Calculated properties

| crystal | symmetry | functional | volume [Å³ per atom] | lab value |
|---|---|---|---|---|
| hexagonal Sc2TlC | P63/mmc | r2SCAN | 18.6 | - |
| tetragonal InBi | P4/mmm | r2SCAN | 29.8 | InBi (P4/nmm): volume = 29.88 Å³/atom (diffraction) |
| BaLaY3Si3O13 | P63 | r2SCAN | 13.2 | - |
| monoclinic ZnGa2SnN4 | Pc | r2SCAN | 12.4 | - |
| FeCoAs2 | Pmn21 | r2SCAN | 13.4 | - |
| trigonal Sc2NH2 | P-3m1 | r2SCAN | 9.8 | - |
| thortveitite-type In2Ge2O7 | C2/m | HSE06 | 13.0 | volume = 12.54 Å³/atom (diffraction) |
| cubic MgPtBi | F-43m | r2SCAN | 22.5 | - |
| orthorhombic Fe5Co6Al | Immm | r2SCAN | 11.4 | - |
| AgScOSe | P4/nmm | HSEsol | 16.1 | - |
| orthorhombic TiGe3O8 | Immm | r2SCAN | 9.6 | - |
| cubic Zr(SeO3)2 | Pa-3 | r2SCAN+rVV10 | 17.1 | - |